Simulation summary

| Crystal | Space group | Case | Theory | Remark | Result | lab value |
|---|---|---|---|---|---|---|
| Mn4CrO8 | C2/m | - | PBEsol+DMFT | not the ground state | largest local d moment surviving at long times in the paramagnet 4.797 Bohr magnetons; maximum short-time (τ = 0) d-shell moment 4.817 Bohr magnetons | - |
| HfZr2CN2 | I4/mmm | (100) surface, 9.7 Å film | HSE06 | - | N(E) within ~0.2 eV of E$_{F}$ 0.326 states/eV per atom | - |
| AgGaP$_{2}$Se$_{6}$ | C2 | - | MACE-MPA-0+D3(BJ) (machine-learned potential) | - | atomic volume 23 A^3/atom | AgGaP2Se6 (P-31c): volume 23.44 Å³/atom (diffraction) |
| CsRbTe | P4/nmm | neutral Te-site vacancy (V$_{\mathrm{Te}}$), 24-atom cell, from the pure elements | LDA | doubtful: it includes the strain energy of another functional's geometry | defect formation enthalpy ΔH$_{f}$ 3.5 eV | - |
| CaMgS$_{2}$O$_{8}$ | P$\bar{3}$m1 | - | r²SCAN | - | G$_{H}$ 43.23 GPa; Hill-averaged Young's modulus 110.7 GPa; second-order elastic constant C$_{11}$ 176.0 GPa; second-order elastic constant C$_{12}$ 78.76 GPa; second-order elastic constant C$_{13}$ 42.51 GPa; second-order elastic constant C$_{33}$ 111.5 GPa | - |
| MgZrZn2 | P4/mmm | (110) surface, 4.4 Å film | HSE06 | - | calculated E$_{gap}$ 0.0 eV | - |
| Hf$_{2}$TaIr$_{5}$ | Pbam | - | r²SCAN | - | N(E) within ~0.4 eV of E$_{F}$ 0.431 states/eV per atom; ΔH$_{mix}$ relative to Hf$_{3}$Ir$_{5}$ (Pbam) and Ta$_{3}$Ir$_{5}$ (Pbam) -25.41 meV per atom | - |
| LiCu$_{3}$ZrSe$_{4}$ | P$\bar{4}$3m | - | HSE06 | - | atomic volume 22 A^3/atom | - |
| Cr$_{4}$GeC$_{2}$As | P$\bar{6}$m2 | Si replacing C (Si$_{\mathrm{C}}$), 1 in 8 | PBEsol+DMFT | - | largest local d moment surviving at long times in the paramagnet 0.795 Bohr magnetons; maximum short-time (τ = 0) d-shell moment 2.102 Bohr magnetons | - |
| Cu$_{2}$Al(001) surface | Cmcm | 4.2 Å film | r²SCAN | - | N(E) within ~0.2 eV of E$_{F}$ 0.457 states/eV per atom | - |
| MnTa$_{2}$S$_{6}$ | C2/m | - | PBEsol+DMFT | - | calculated E$_{gap}$ 0.0 eV | - |
| Cu$_{2}$ZnSnS$_{4}$ | I$\bar{4}$2m | Mo replacing Zn (Mo$_{\mathrm{Zn}}$), 1 in 5 | mBEEF | doubtful: the moment doesn't fit the electron count, so bands are partly filled on this k-mesh | cell spin magnetic moment 1.111 Bohr magnetons; maximum spin magnetic moment on a single atom 0.878 Bohr magnetons | - |
| Si8GeCSn6 | Cm | - | r²SCAN | - | average distance from Ge to its 4 nearest neighbors 2.614 Å; average distance from C to its 4 nearest neighbors 2.298 Å | - |
| RuAsS | P2$_{1}$ | - | r²SCAN | - | atomic volume 16 A^3/atom | - |
| Hf$_{4}$Co$_{7}$Ge$_{6}$ | Im$\bar{3}$m | Fe replacing Ge (Fe$_{\mathrm{Ge}}$), 1 in 12 | r²SCAN | doubtful | lattice constant a 7.792 Å; mean distance between the dopant and its 5 nearest neighbours 2.522 Å; atomic volume change ΔΩ/Ω$_{0}$ 0.480 % | - |
| Ge4SSe2Te | Pm | sheet, 1 layer | r2SCAN+rVV10 | - | heat of formation 0.0 eV per atom | - |
| Mg4Zn3 | P63/m | (0001) surface, 11.5 Å film | PBEsol | - | surface energy γ 0.7 J m⁻² | - |
| NbMoPt$_{4}$(110) surface | Pmmm | 4.5 Å film | PBEsol | - | N(E) within ~0.2 eV of E$_{F}$ 0.706 states/eV per atom | - |
| AgCr$_{4}$MnSe$_{8}$ | I$\bar{4}$m2 | - | PBEsol | - | N(E) within ~0.4 eV of E$_{F}$ 0.276 states/eV per atom; electron spin polarization in an energy window around E$_{F}$ 89.46 %; maximum spin magnetic moment on a single atom 3.991 Bohr magnetons | - |
| RhPtAl2 | Cmmm | neutral Al-on-Pt antisite, 32-atom cell | r²SCAN | - | average outward displacement of the defect's nearest neighbors 0.005 Å; largest host-atom relaxation distance 0.102 Å | - |
| YAu$_{2}$Al$_{2}$(100) surface | I4/mmm | 6.1 Å film | HSE06 | - | work function φ 4.0 eV | - |
| Zr$_{4}$FeGa | P4/mcc | - | r²SCAN | - | lattice constant a 6.484 Å; unit cell dimension c 5.646 Å; density 6.861 g/cm3; average nearest-neighbor distance 2.699 Å; shortest interatomic distance 2.674 Å | - |
| Sc$_{2}$FeC$_{2}$ | C2/m | Ni replacing Fe (Ni$_{\mathrm{Fe}}$), 1 in 6 | PBEsol | - | lattice constant a 10.15 Å; cell length b 4.603 Å; unit cell dimension c 6.229 Å; mean distance between the dopant and its 3 nearest neighbours 1.907 Å; atomic volume change ΔΩ/Ω$_{0}$ 0.269 % | - |
| Fe$_{4}$Ir | - | (110)-cut slab, about 9 Å thick ({310} on the underlying cubic axes), with Mn for the outermost Fe | PBEsol+DMFT | - | largest local d moment surviving at long times in the paramagnet 3.940 Bohr magnetons; maximum short-time (τ = 0) d-shell moment 4.032 Bohr magnetons | - |